| Formula | Space group | Case | Method | Remark | Result | lab value |
|---|---|---|---|---|---|---|
| In4 S4 Se1 Te1 | C2/m | - | HISS+SOC | - | computed minimum direct energy gap 0.767 eV; harmonic mean of the directional hole effective masses 0.350 m_0 | - |
| Pb5 Se7 | C2/m | on the lattice of Sn5Se7 | DFT-r2SCAN | - | minimum optical phonon frequency ω_min at the Γ point (imaginary modes negative) 22.73 cm⁻¹ | - |
| F6 Mg1 Ti1 | C2/m | - | RPA@r2SCAN | - | E_f -3.60 eV atom⁻¹ | - |
| Cr2 Ni1 O6 Sn1 | R3 | - | DFT-HSE06 | - | net magnetic moment μ 0.40 μB per atom | - |
| MgYZn2Al | I-4m2 | on the lattice of MgYZn2In | DFT-HSE06 | - | minimum optical phonon frequency ω_min at the Γ point (imaginary modes negative) 88.52 cm⁻¹ | - |
| Sr2CuInO3Se | P4/nmm | - | DFT-r2SCAN | - | harmonic mean of the directional hole effective masses 0.790 m_0 | - |
| Au1 Cd1 Cs2 I1 | P4/nmm | at 4 GPa | DFT-PBEsol | - | volume change -25.93 % | - |
| Ag1 Cu5 | P-62m | on the lattice of AgZn5 | DFT-r2SCAN | - | mean nearest-neighbour distance 2.600 Å; mean distance between the copper site and the 12 closest atoms 2.739 Å | - |
| 6H-PbI2 | - | - | rVV10 | - | computed minimum direct energy gap 1.971 eV | PbI2 (hexagonal, P-3m1): band gap 2.3 eV (300 K, direct) |
| Al1 Br1 H1 | Immm | - | GAM | doubtful: it relaxed to a cell whose proportions differ from the given one's by over 8% | E_f 0.21 eV atom⁻¹ | - |
| orthorhombic LaScO3 | Pnma | -0.8% biaxial strain in the (001) plane | GW (G0W0@HSE06) | - | computed minimum direct energy gap 6.792 eV | unstrained LaScO3 (Pnma): band gap 6.0 eV (onset of optical conductivity) |
| rutile WO2 | - | - | DFT-PBEsol | - | cell length a 4.966 Å; length of lattice vector c 2.678 Å; density 10.85 g/cm³; mean nearest-neighbour distance 1.968 Å; average distance between W and its 6 nearest neighbours 2.018 Å | WO2 (P21/c): density 10.8 g/cm³ |
| Cs1 H1 Na1 P1 | P3m1 | at 2 GPa | DFT-r2SCAN | - | volume change -9.812 % | - |
| Sb3 Sc1 Se4 Te2 | Pm | - | DFT (LDA) | - | average volume per atom 26.8 Å³ per atom | - |
| Ge2 S1 Sn1 Te2 | P3m1 | - | PET-OMAD-S (machine-learned potential) | - | elastic stiffness coefficient c44 33.75 GPa; ν_VRH 0.262; vL (polycrystal) 3.426 km s⁻¹; transverse wave speed cT in a polycrystalline solid 1.947 km s⁻¹; θD from elastic constants 219.1 K | - |
| Co1 Ga1 Pt1 Ti1 | I-4m2 | at 4 GPa | DFT-r2SCAN | - | cell length a 3.855 Å; length of lattice vector c 7.155 Å; density 11.61 g/cm³; mean nearest-neighbour distance 2.630 Å | - |
| Cu4ZnAl | C2/m | +0.75% biaxial strain in the (100) plane | DFT-PBEsol | - | minimum optical phonon frequency ω_min at the Γ point (imaginary modes negative) 121.1 cm⁻¹ | - |
| Au1 Fe4 Zr1 | F-43m | -1% biaxial strain in the (001) plane | DFT-r2SCAN | - | density 10.12 g/cm³; mean nearest-neighbour distance 2.573 Å; min. Au–1NN distance 2.869 Å; longest center-to-vertex distance in the Au coordination polyhedron 3.010 Å; out-of-plane strain ε⊥ for the (001) orientation 0.961 % | - |
| Ge2 La2 Nb1 Ti1 | P-4m2 | +2% biaxial strain in the (001) plane | TM | doubtful: the cell isn't fully relaxed | near-Fermi-level density of states (DOS, window half-width ≈ 0.2 eV) 1.083 states/eV per atom; strain energy per atom 7.320 meV per atom; mean in-plane stress σ∥ (positive = tensile) 2.137 GPa | - |
| wurtzite ZnSe | - | +3% uniaxial strain along [1-100], other dimensions held | DFT-PBEsol | - | strain energy per atom 5.180 meV per atom; uniaxial stress (tension positive) 3.007 GPa | - |
| K2Bi2O5 | P1 | - | DFT-PBEsol | doubtful | average volume per atom 19.7 Å³ per atom | - |
| Ba2 O7 Ta2 | Imma | - | DFT-r2SCAN | without LO-TO splitting | highest phonon wavenumber at q = 0 (without LO–TO splitting) 847 cm⁻¹ | - |
| Ag3 Nb1 S2 Te2 | C2 | - | DFT-r2SCAN | - | average volume per atom 27.4 Å³ per atom | - |
| Al3 B1 P3 Sb1 | Amm2 | - | DFT-PBEsol | - | E_f -0.28 eV atom⁻¹ | - |
| MgRuGa | Pmmm | +0.8% biaxial strain in the (100) plane | DFT-PBEsol | - | minimum optical phonon frequency ω_min at the Γ point (imaginary modes negative) 141.2 cm⁻¹ | - |
| Cu3Au-type Mn3Ge | - | - | r2SCAN+rVV10 | - | E_f -0.12 eV atom⁻¹ | - |
| Eu2 Pd3 | Immm | - | DFT-r2SCAN | - | net magnetic moment μ 2.79 μB per atom | - |
| wurtzite-derived Mg2PN3 | - | +1% uniaxial strain along [001] | DFT-r2SCAN | - | longest center-to-vertex distance in the P coordination polyhedron 1.701 Å; mean strain normal to the load axis -0.262 % | - |
| F2 O1 Sc2 Se1 | R-3m | on the lattice of Lu2OSeF2 | DFT-HSE06 | - | computed electronic band gap 2.36 eV | - |
| Hf3 S4 Se2 | P3m1 | - | DFT (LDA) | doubtful: it includes the strain energy of another functional's geometry | E_f -1.57 eV atom⁻¹ | - |
| Ge1 Mg1 O8 P2 | C2/m | +2% uniaxial strain along [001] | SevenNet-0+D3(BJ) (machine-learned potential) | - | average volume per atom 10.7 Å³ per atom | - |
| KTiF5 | Immm | - | DFT-PBEsol | - | Voigt–Reuss–Hill shear modulus 12.03 GPa; VRH-averaged elastic modulus E 32.14 GPa; ν_VRH 0.336; vL (polycrystal) 4.502 km s⁻¹; transverse wave speed cT in a polycrystalline solid 2.239 km s⁻¹ | - |